Calculated properties

compound  space group  theory  remark  average volume per atom [Å^3/atom]  measured
GaAlSc₂Mg₂O₈  Pm  MACE-MPA-0 (machine-learned potential)  -  11.3  -
Si₄C₃Sn  Pm  GFN1-xTB (tight binding)  -  13.7  -
Ga₄Sb₃P  P4̄3m  DFT-PBE  -  27.5  -
cubic perovskite SnCaO₃  -  MACE-MPA-0 (machine-learned potential)  -  13.5  volume = 10.97 Å³/atom (diffraction)
L12 Pt₃Ti  Pm3̄m  MEAM (force field)  -  15.3  volume = 14.80 Å³/atom (diffraction)
Cs2SiF6  Fm-3m  PET-MAD-S 1.6 (machine-learned potential)  -  19.5  volume = 19.52 Å³/atom (diffraction)
SiO₂  I4̄  MACE-MPA-0 (machine-learned potential)  doubtful  16.6  SiO2 (P3221): volume = 12.56 Å³/atom (298 K, diffraction)
PtIrO₄  Cmmm  DFT-PBE  -  11.1  -
TiO₂-B  -  DFT-PBE  -  12.2  TiO2 (P42/mnm): volume = 10.41 Å³/atom (diffraction)
Mo₃NaSe₃  P6₃/m  SevenNet-0+D3(BJ) (machine-learned potential)  -  19.7  -
tetragonal BiOI  -  revPBE+D3(BJ)  -  23.9  volume = 24.16 Å³/atom (diffraction)
W₂Ta₂CN₃  P3m1  DFT-PBEsol  -  10.4  -
MnFe3  R-3m  MEAM (force field)  -  11.9  -
Sr₂K₅Sb₃  I4/mmm  DFT-r2SCAN  -  41.8  -
ScIn3Te4  I-42m  MACE-MPA-0 (machine-learned potential)  -  33.4  -
Si₅GeC₂  P4̄2m  DFT-PBEsol  -  14.7  -
wurtzite InSb  P6₃mc  DFT (LDA)  -  33.7  InSb (F-43m): volume = 33.98 Å³/atom (diffraction)
alpha-quartz GeO₂  P3₁21  PET-OMAD-S+D3(BJ) (machine-learned potential)  -  13.1  volume = 13.54 Å³/atom (298 K, diffraction)
GaB5As6  Cm  DFT-r2SCAN  -  15.0  -
PtZn  P2₁3  DFT-PBEsol  -  14.3  PtZn (P4/mmm): volume = 14.40 Å³/atom (diffraction)
ZnHgCdTe₃  P3m1  DFT-PBEsol  -  32.0  -
InAlB₂N₄  Cm  PET-MAD-S 1.6 (machine-learned potential)  -  10.0  -
Fe₂BaPAs  I4mm  SevenNet-0 (machine-learned potential)  -  19.1  -
RuRhCoAl3  Amm2  DFT-r2SCAN  -  12.6  -